compound  space group  system  functional  remark  result  observed
CaZnIn5  #123  -  vdW-DF  -  calculated VBM–CBM gap 0.0 eV  -
BaSn2  Fd-3m  -  MS-PBEl  -  cell volume per atom 32 Å3/atom  BaSn2 (P-3m1): volume 34.65 Å³/atom (293 K, diffraction)
Al5PBi2Sb2  #160  -  DFT-PBEsol  without LO-TO splitting  highest-frequency Γ mode without LO–TO splitting 408 cm-1  -
Y2C3N6  #12  +1.2% isotropic strain within the (001) plane  DFT-HSE06  -  calculated VBM–CBM gap 3.7 eV  -